PET-OMat-S (machine-learned potential) run on BaZnCO3F2 in P63/m, -1.5% biaxial strain in the (10-10) plane finished: average volume per atom = 13.0 Å^3/atom [expt.: unstrained BaZnCO3F2 (P63/m): volume = 12.56 Å³/atom (diffraction)]
MACE-MPA-0 (machine-learned potential) run on IrRuNa4O6 in C2, at 4 GPa finished: average volume per atom = 11.3 Å^3/atom
DFT-PBEsol run on WMoSe4, sheet finished: mean distance to the closest neighbouring atom = 2.518 Å, vertical height h between the lowest and highest atoms = 3.338 Å, a-axis lattice constant = 3.269 Å, b = 5.663 Å, ⟨d_NN⟩ (Se site, 3-fold coordination) = 2.519 Å
mBJ run on cubic TiBaO3, +5.4% shear strain between [110] and [001] finished: m_e* = 0.76 m_e [expt.: unstrained TiBaO3 (P4mm): electron mass = 6.5 m_e]